Simulation summary

formula	symmetry	system	functional	remark	result	observed
Ca₄Nb₂O₉	P-3m1	in the unit cell of Sr₄Nb₂O₉	r²SCAN	-	nearest-neighbor distance averaged over all atoms 2.105 Å; mean radius of the first coordination shell around the calcium site 2.624 Å	-
CePbAl₂O₆	R32	biaxially strained by -2.4% in the (0001) plane	PBE	-	lattice strain perpendicular to the (0001) planes 1.319 %	-
ordered CoPtSi₀.₅Ge₀.₅	P-6m2	under an applied pressure of 4 GPa	revPBE	-	electronic density of states near the Fermi level (within about 0.2 eV) 0.592 states/eV per atom	-
3R-MoS₂	R3m	under an applied pressure of 2 GPa	PBE+D3(BJ)	-	ε(0) 13.9	MoS2 (2H, P63/mmc) at ambient pressure: static permittivity = 6.28 (along c, infrared reflectivity)
ZrSe₂	P4₂/nmc	-	GW (G0W0@PBE)	-	calculated band-gap energy 0.99 eV	ZrSe2 (P-3m1): band gap = 1.12 eV (single crystal, optical absorption)
MgHfAs₂	I-42d	-	PBE	-	enthalpy of formation -0.50 eV per atom	-
WVS₄	P-6m2	-	r²SCAN+rVV10	doubtful: it includes the strain energy of another functional's geometry	enthalpy of formation -1.05 eV per atom	-
ScNbSe₆	-	two-dimensional crystal, in the unit cell of LuNbSe₆	PBEsol	-	electronic density of states near the Fermi level (within about 0.2 eV) 0.264 states/eV per atom	-
1T-TiSe2	P-3m1	+1.5% biaxial strain in the (0001) plane, other dimensions held	PBE+D3(BJ)	-	frequency of the lowest Γ-point optical mode (negative values denote imaginary frequencies) 139.1 cm-1	-
ZrTa₃Si₄	Pmm2	-	PET-OMAD-S (machine-learned potential)	-	incompressibility 164 GPa	-
AuAlCl4	R-3m	-	PBE+D3	-	volume 22.0 Å3/atom	-
Hf₃ReS₄Se₄	P3m1	under an applied pressure of 4 GPa	PBE+D3(BJ)	-	electronic density of states near the Fermi level (within about 0.4 eV) 0.339 states/eV per atom; DOS spin polarization near EF 2.51 %; maximum atom-resolved spin moment 0.179 μB	-
Li₃Al	I4/mmm	-	rSCAN	-	electronic density of states near the Fermi level (within about 0.2 eV) 0.359 states/eV per atom; average Fermi velocity 7.388 10⁵ m/s	-
Ag₆Cu₆Sn₃Sb	Pmm2	biaxially strained by -3% in the (001) plane	MACE-MPA-0 (machine-learned potential)	-	volume 17.0 Å3/atom	-
ordered InAl₀.₅Ga₀.₅S₃	P1	-	GW (G0W0@PBE)	-	calculated Eg (direct) 2.696 eV	-
ordered Al₀.₅Sc₀.₅N	P4/mmm	-	PBE	-	crystal density 4.087 g cm⁻³; nearest-neighbor distance averaged over all atoms 2.162 Å; a-axis length 3.058 Å; c-axis length 4.344 Å; average distance from the Al site to its 6 nearest neighbors 2.165 Å	-
RuPtNi₂Ge₄	Pm	biaxially strained by -1.2% in the (001) plane	r²SCAN	-	calculated band-gap energy 0.00 eV	-
Cs₃La₃Si₂Br₄	Cc	-	PET-OMat-S+D3(BJ) (machine-learned potential)	without LO-TO splitting	highest-frequency Γ mode without LO–TO splitting 296 cm-1	-
sulvanite-type Cu₃TaS₄	-	-	PBEsol	-	volume 20.0 Å3/atom	-
ordered In₀.₇₅Ga₀.₂₅P	P-43m	-3.6% strain along [110], no Poisson relaxation	PBEsol	-	frequency of the lowest Γ-point optical mode (negative values denote imaginary frequencies) 60.10 cm-1	-
V₃CoP₄O₁₆	Pm	-	PBE+U	-	enthalpy of formation -2.55 eV per atom	-
Si₄GeC₃	P-43m	-	PBE+D3(BJ)	-	calculated band-gap energy 0.00 eV	-
Zr3SiO8	P-43m	-	PBEsol+U	-	volume 10.4 Å3/atom	-
γ-Si₃N₄	-	-	PBE	-	E − E(P63/m) 147.2 meV atom⁻¹	-